Formula	Symmetry	System	expt.	Theory	Remark	Result
Sb2 Sc1	I4/mcm, #140	-	-	DFT-PBEsol	without LO-TO splitting	highest-frequency Γ mode without LO–TO splitting 267 1/cm
Cl4 K2 Rb1 Tl1	P2/m, #10	-	-	DFT (r2SCAN)	doubtful	harmonic mean of the directional hole effective masses 1.807 m_0
Ir1 Sb1 Zr1	F-43m, #216	constrained to the ZrIrBi lattice	unstrained Ir1 Sb1 Zr1 (F-43m): optical gap = 1.9 eV (diffuse reflectance)	hybrid DFT (HSE06)	-	theoretical band gap 1.92 eV
Nb11 Os1	Immm, #71	-	-	DFT (r2SCAN)	-	V/N 17.6 Å^3/atom
Li1 O1	C2/m, #12	uniaxial strain ∥ [010]: -3.6%, transverse dimensions constant	-	DFT-PBEsol	-	energy relative to the unstrained structure 5.538 meV atom⁻¹; stress along the uniaxial loading direction (positive for tension) -4.835 GPa
Hf2 Pb1 Se8 Zr1	P3m1, #156	-	-	HISS+SOC	-	theoretical minimum vertical band gap 1.089 eV
Al1 Ga1 Nb1 Ti1	Pmmm, #47	-	-	HISS	-	minimum optical phonon frequency ω$_{min}$ at the Γ point (imaginary modes negative) 175.1 1/cm
Hf1 Ni6 Sc3 Zr2	C2/m, #12	-	-	DFT (LDA)	-	theoretical band gap 0.00 eV